Calculated properties

Task: estimate the r2SCAN result for rhombohedral BeHgS2 [R3m] (remark: doubtful: two programs disagree under PBEsol).
Answer: mean lattice thermal conductivity at 300 K 2.886 W/(m K), lattice thermal conductivity across the c axis at 300 K 3.351 W/(m K), lattice thermal conductivity along the c axis at 300 K 1.956 W/(m K) and mean lattice thermal conductivity at 300 K with a single isotope of each element 2.900 W/(m K)

Task: estimate the PET-OMat-S (machine-learned potential) result for In4Sb3As [P3m1] (remark: metallic, and in good metals electrons carry most of the heat; the lattice part leaves out scattering by electrons, so may be too high).
Answer: mean lattice thermal conductivity at 300 K 7.661 W/(m K), lattice thermal conductivity across the c axis at 300 K 7.844 W/(m K), lattice thermal conductivity along the c axis at 300 K 7.296 W/(m K) and mean lattice thermal conductivity at 300 K with a single isotope of each element 7.684 W/(m K)

Task: estimate the PET-MAD-S 1.6 (machine-learned potential) result for trigonal GaAlAs2 [P3m1] (+1% biaxial strain in the (0001) plane).
Answer: mean lattice thermal conductivity at 300 K 40.51 W/(m K), lattice thermal conductivity across the c axis at 300 K 43.47 W/(m K), lattice thermal conductivity along the c axis at 300 K 34.60 W/(m K) and mean lattice thermal conductivity at 300 K with a single isotope of each element 41.36 W/(m K)
In experiments on unstrained Al0.5Ga0.5As (alloy, F-43m), the thermal conductivity is 11 W/(m K) (alloy).

Q: What does PBEsol give for rock-salt MgTe?
A: The mean lattice thermal conductivity at 300 K is 5.641 W/(m K) and the mean lattice thermal conductivity at 300 K with a single isotope of each element is 5.760 W/(m K).

Q: What does PET-OMat-S (machine-learned potential) give for rhombohedral Mg5ZnO6 [R32] (+1% biaxial strain in the (0001) plane)?
A: The mean lattice thermal conductivity at 300 K is 20.71 W/(m K), the lattice thermal conductivity across the c axis at 300 K is 15.05 W/(m K), the lattice thermal conductivity along the c axis at 300 K is 32.05 W/(m K) and the mean lattice thermal conductivity at 300 K with a single isotope of each element is 21.27 W/(m K).

Q: What does PET-MAD-S 1.6 (machine-learned potential) give for 2H-CuAlO2 (at 8 GPa)?
A: The mean lattice thermal conductivity at 300 K is 75.87 W/(m K), the lattice thermal conductivity across the c axis at 300 K is 75.02 W/(m K), the lattice thermal conductivity along the c axis at 300 K is 77.58 W/(m K) and the mean lattice thermal conductivity at 300 K with a single isotope of each element is 77.41 W/(m K).
Experiment gives CuAlO2 (delafossite, R-3m) at ambient pressure a thermal conductivity of 3.5 W/(m K) (298 K, bulk material) and a thermal conductivity of 3.5 W/(m K) (298 K).

Task: estimate the r2SCAN result for SrZnSi2N4 [I-4].
Answer: mean lattice thermal conductivity at 300 K 2.332 W/(m K), lattice thermal conductivity across the c axis at 300 K 2.568 W/(m K), lattice thermal conductivity along the c axis at 300 K 1.858 W/(m K) and mean lattice thermal conductivity at 300 K with a single isotope of each element 2.346 W/(m K)

Task: estimate the PET-MAD-S 1.6 (machine-learned potential) result for Zr3HfO8 [I-42m].
Answer: mean lattice thermal conductivity at 300 K 3.023 W/(m K), lattice thermal conductivity across the c axis at 300 K 3.438 W/(m K), lattice thermal conductivity along the c axis at 300 K 2.192 W/(m K) and mean lattice thermal conductivity at 300 K with a single isotope of each element 3.027 W/(m K)

Q: What does PET-OMAD-S (machine-learned potential) give for 2H-SiC [P6_3mc] (-0.75% biaxial strain in the (11-20) plane)?
A: The mean lattice thermal conductivity at 300 K is 540.7 W/(m K), the lattice thermal conductivity across the c axis at 300 K is 574.8 W/(m K), the lattice thermal conductivity along the c axis at 300 K is 472.6 W/(m K) and the mean lattice thermal conductivity at 300 K with a single isotope of each element is 613.2 W/(m K).
In experiments on unstrained SiC (4H, P63mc), the thermal conductivity is 4.9 W/(cm K) (300 K) and the thermal conductivity is 345 W/(m K) (single crystal, along c, 300 K, semi-insulating). In experiments on unstrained SiC (6H, P63mc), the thermal conductivity is 4.9 W/(cm K), or 490 W/(m K) (in the basal plane, 298 K).

Task: estimate the PET-OMAD-S (machine-learned potential) result for zinc-blende GaAs.
Answer: mean lattice thermal conductivity at 300 K 32.49 W/(m K) and mean lattice thermal conductivity at 300 K with a single isotope of each element 33.05 W/(m K)
Measurements on GaAs (F-43m) find a thermal conductivity of 0.46 W/(cm K) (300 K).

Task: estimate the PET-OMat-S (machine-learned potential) result for tetragonal zircon BiVO4 [I4_1/amd].
Answer: mean lattice thermal conductivity at 300 K 1.895 W/(m K), lattice thermal conductivity across the c axis at 300 K 1.474 W/(m K), lattice thermal conductivity along the c axis at 300 K 2.735 W/(m K) and mean lattice thermal conductivity at 300 K with a single isotope of each element 1.896 W/(m K)
As measured, BiVO4 (C2/c) has a thermal conductivity of 1.74 W/(m K) (polycrystal, 96% dense, 295 K, laser flash diffusivity with DSC heat capacity).

Task: estimate the PET-OMAD-S (machine-learned potential) result for monoclinic Ge3Si [C2/m].
Answer: mean lattice thermal conductivity at 300 K 36.53 W/(m K) and mean lattice thermal conductivity at 300 K with a single isotope of each element 41.07 W/(m K)

Q: What does PET-OMAD-S (machine-learned potential) give for Al3P2As [Imm2] (-0.8% biaxial strain in the (001) plane)?
A: The mean lattice thermal conductivity at 300 K is 39.36 W/(m K) and the mean lattice thermal conductivity at 300 K with a single isotope of each element is 39.36 W/(m K).

Q: What does PET-OMat-S+D3(BJ) (machine-learned potential) give for cubic Mg3ZnO4 [Pm-3m]?
A: The mean lattice thermal conductivity at 300 K is 21.48 W/(m K) and the mean lattice thermal conductivity at 300 K with a single isotope of each element is 22.51 W/(m K).

Q: What does PBEsol give for trigonal ZnCdSe2 [P3m1] (1 + 1 superlattice)?
A: The mean lattice thermal conductivity at 300 K is 5.694 W/(m K), the lattice thermal conductivity across the c axis at 300 K is 5.684 W/(m K) and the mean lattice thermal conductivity at 300 K with a single isotope of each element is 5.823 W/(m K).

Task: estimate the r2SCAN result for tetragonal Ga4AlN5 [I-4m2] (at 4 GPa).
Answer: mean lattice thermal conductivity at 300 K 130.4 W/(m K), lattice thermal conductivity across the c axis at 300 K 151.1 W/(m K) and mean lattice thermal conductivity at 300 K with a single isotope of each element 148.6 W/(m K)

Task: estimate the PET-OMat-S (machine-learned potential) result for alpha-SnS [Pnma] (-1% uniaxial strain along [001]).
Answer: mean lattice thermal conductivity at 300 K 1.579 W/(m K) and mean lattice thermal conductivity at 300 K with a single isotope of each element 1.598 W/(m K)
In the lab, unstrained SnS (Pnma) shows a thermal conductivity of 1.918 W/(m K) (polycrystal, 99% dense, 323 K, total conductivity from thermal diffusivity).

Task: estimate the PBEsol result for tetragonal In2PN [P-4m2] (remark: metallic, and in good metals electrons carry most of the heat; the lattice part leaves out scattering by electrons, so may be too high).
Answer: mean lattice thermal conductivity at 300 K 27.86 W/(m K), lattice thermal conductivity across the c axis at 300 K 29.89 W/(m K) and mean lattice thermal conductivity at 300 K with a single isotope of each element 27.94 W/(m K)

Task: estimate the PBEsol result for tetragonal MgHg2Te3 [I-4m2] (remark: doubtful: two programs disagree under PBEsol).
Answer: mean lattice thermal conductivity at 300 K 1.109 W/(m K), lattice thermal conductivity across the c axis at 300 K 1.262 W/(m K), lattice thermal conductivity along the c axis at 300 K 0.804 W/(m K) and mean lattice thermal conductivity at 300 K with a single isotope of each element 1.117 W/(m K)

Task: estimate the PET-OMat-S (machine-learned potential) result for tetragonal AlBN2 [P-4m2].
Answer: mean lattice thermal conductivity at 300 K 112.6 W/(m K), lattice thermal conductivity across the c axis at 300 K 128.5 W/(m K), lattice thermal conductivity along the c axis at 300 K 80.69 W/(m K) and mean lattice thermal conductivity at 300 K with a single isotope of each element 115.7 W/(m K)

Task: estimate the PBEsol result for tetragonal CdHgS2 [P-4m2] (2 + 2 superlattice).
Answer: mean lattice thermal conductivity at 300 K 1.810 W/(m K), lattice thermal conductivity across the c axis at 300 K 2.005 W/(m K), lattice thermal conductivity along the c axis at 300 K 1.419 W/(m K) and mean lattice thermal conductivity at 300 K with a single isotope of each element 1.828 W/(m K)

Task: estimate the PBEsol result for rhombohedral Sc2In2YN5 [R3m] (remark: doubtful).
Answer: mean lattice thermal conductivity at 300 K 8.300 W/(m K), lattice thermal conductivity along the c axis at 300 K 5.843 W/(m K) and mean lattice thermal conductivity at 300 K with a single isotope of each element 8.306 W/(m K)

Task: estimate the PBEsol result for antifluorite Sr2Si.
Answer: mean lattice thermal conductivity at 300 K 5.576 W/(m K) and mean lattice thermal conductivity at 300 K with a single isotope of each element 5.611 W/(m K)

Q: What does r2SCAN give for NaCaBi [F-43m]?
A: The mean lattice thermal conductivity at 300 K is 5.096 W/(m K) and the mean lattice thermal conductivity at 300 K with a single isotope of each element is 5.137 W/(m K).